DFT results

crystal & space group & case & theory & remark & result & measured \\
\hline
SrTaNO2 & Pmc21 & +2% uniaxial strain along [010], other dimensions held & TASK & - & lowest photon energy hν with α ≥ 10 μm⁻¹ 3.716 eV; reflectance at 589 nm 17.30 %; real part of the complex refractive index at 589 nm 2.424; absorption index k at 589 nm 0.002; real part of the complex refractive index at 193 nm 2.221; absorption index k at 193 nm 1.046 & - \\
AlAs3In5Sb3 & Amm2 & - & PBEsol & - & lattice constant a 17.26 Å; cell parameter along the b axis 5.716 Å; unit-cell edge length c 5.933 Å; ρ 6.760 g/cm3; average nearest-neighbor distance ⟨d_NN⟩ 2.790 Å & - \\
Ca2CdAsBi & Cmc21 & on the lattice of Ca2CdSbBi & HSE06 & - & calculated E_gap 0.7 eV & - \\
In6O & R-3m & - & r2SCAN & - & lattice constant a 8.335 Å; unit-cell edge length c 21.36 Å; ρ 5.464 g/cm3; average nearest-neighbor distance ⟨d_NN⟩ 2.375 Å & - \\
Sr3Pd3Ga2Sn & Ima2 & - & PBEsol & - & volume per atom 22 Å³/atom & - \\
antifluorite dimagnesium carbide & - & uniaxial [111] strain of +1% & PBEsol & - & calculated direct band gap 1.440 eV & - \\
Xe (xenon) & P63/mmc & - & rVV10 & - & volume per atom 54 Å³/atom & - \\
LaSb & F-43m & - & HSE12 & - & calculated E_gap 2.0 eV & LaSb (NaCl type, Fm-3m): band gap 0 eV (a metal, no gap) \\
IrNiPd4 & Amm2 & - & vdW-DF2 & - & magnetic moment 0.4 μ_B/atom & - \\
CdSSe4Zn4 & I-4m2 & - & PBEsol & - & hole effective mass (harmonic mean over directions) 0.234 m_0; Voigt–Reuss–Hill shear modulus 25.49 GPa; Young's modulus E in the Hill approximation 67.60 GPa; C11 106.0 GPa; C12 33.06 GPa & - \\
Ga2Po4Zn & Aem2 & - & SOGGA & doubtful: it includes the strain energy of another functional's geometry & formation energy -0.1 eV per atom & - \\
CaAuAs & P-6m2 & -2.4% uniaxial strain along [1-100] & r2SCAN & - & lattice constant a 4.299 Å; unit-cell edge length c 4.163 Å; ρ 7.633 g/cm3; average nearest-neighbor distance ⟨d_NN⟩ 2.735 Å; shortest Au–neighbor distance in the first coordination shell 2.505 Å; distance from gold to the furthest atom in its first coordination sphere 2.508 Å & - \\
AuCl3 & P21/c & at 0.5 GPa & PET-MAD-S 1.6+D3(BJ) (machine-learned potential) & - & volume per atom 25 Å³/atom & AuCl3 (P21/c) at ambient pressure: volume 26.81 Å³/atom (diffraction) \\
Fe3Ni7PdPt & Pmmm & - & PBEsol & - & volume per atom 11 Å³/atom & - \\
BaO9Si4 & C2 & lattice parameters set to PbSi4O9 values & MACE-MPA-0 (machine-learned potential) & - & bulk elastic modulus 161 GPa & - \\
Ga2Al4P3As3 & P3m1 & - & r2SCANh & - & calculated direct band gap 2.378 eV & - \\
SnS2 & Fd-3m & at 1 GPa & MN15-L & - & electron effective mass m* 0.39 m_0 & - \\
F2GaH4Y & I4/mmm & - & SevenNet-0 (machine-learned potential) & - & C11 37.61 GPa; C12 29.45 GPa; C13 -4.47 GPa; C33 121.6 GPa; C44 -84.86 GPa & - \\
K2Te5 & C2/m & - & r2SCAN & - & volume per atom 38 Å³/atom & - \\
CdN4SrTi2 & P4mm & - & HSE06 & - & calculated E_gap 1.3 eV & - \\
VCrFe4Pt18 & I4/mmm & -2.4% biaxial strain in the (001) plane, other dimensions held & r2SCAN & not the ground state & DOS near E_F (about ±0.4 eV) 0.781 states/eV per atom; spin polarization near the Fermi level -3.53 %; largest atomic spin magnetic moment 3.558 μB; total energy per atom referenced to zero strain 31.29 meV per atom; mean in-plane normal stress in the tension-positive convention -15.26 GPa & - \\
CrNi3Pt4 & I4/mmm & - & LDA & - & C13 213.2 GPa; C33 360.0 GPa; C44 143.8 GPa; largest atomic spin magnetic moment 1.829 μB; magnetocrystalline anisotropy energy (positive for an easy axis) -0.056 meV per atom; magneto-crystalline anisotropy energy (MAE) per volume (positive values favour an easy axis) -0.707 MJ/m³ & - \\
Al2C2Cr3Mo & P3m1 & - & HSEsol+SOC & - & calculated E_gap 0.0 eV & - \\
VMo3B4 & Cmc21 & Cmc21 order with 40% unlike pairs & r2SCAN-L & doubtful: it includes the strain energy of another functional's geometry & formation energy -0.5 eV per atom & - \\